DFT results

Bi2 Pb1 Sr1 [P4/mmm], using the SrGaBi2 cell parameters
functional: r2SCAN meta-GGA
density of states N(E) averaged over approximately EF ± 0.2 eV: 0.575 states/eV per atom
average Fermi velocity: 7.472 10⁵ m/s

Mo1 Nb2 Ti1 [P4/mmm]
functional: DFT-LDA
density of states N(E) averaged over approximately EF ± 0.2 eV: 1.322 states/eV per atom
average Fermi velocity: 4.091 10⁵ m/s

Cr3 Mo5 [Cmmm]
functional: TASK
density of states N(E) averaged over approximately EF ± 0.2 eV: 0.558 states/eV per atom

Ge1 La1 Mn1 [P4/nmm], +1% uniaxial strain parallel to [001]
functional: HSE06 hybrid DFT
density of states N(E) averaged over approximately EF ± 0.2 eV: 0.376 states/eV per atom
near-EF spin polarization: -54.69 %
maximum site-projected spin moment: 3.982 Bohr magnetons
measured: unstrained Ge1 La1 Mn1 (P4/nmm): ordered moment = 2.41 μB (for Mn, 280 K, neutron powder diffraction)

Hf4TiVN4 [Cm]
functional: r2SCAN meta-GGA
density of states N(E) averaged over approximately EF ± 0.2 eV: 0.452 states/eV per atom

Mo4 W3 [I4/mmm]
functional: HSE06 hybrid DFT
remark: doubtful
density of states N(E) averaged over approximately EF ± 0.2 eV: 0.432 states/eV per atom

Ag1 Al1 Y1 [C2/m]
functional: r2SCAN meta-GGA
density of states N(E) averaged over approximately EF ± 0.2 eV: 0.503 states/eV per atom
Hill shear modulus: 41.73 GPa
Hill-averaged Young's modulus: 106.8 GPa
energy per atom referenced to the Imm2 structure: 27.46 meV atom⁻¹
ν (Hill average): 0.280
speed of sound (longitudinal, polycrystalline): 4.869 km/s

B1 Co1 [P-6m2]
functional: mTASK
density of states N(E) averaged over approximately EF ± 0.2 eV: 0.347 states/eV per atom
average Fermi velocity: 2.454 10⁵ m/s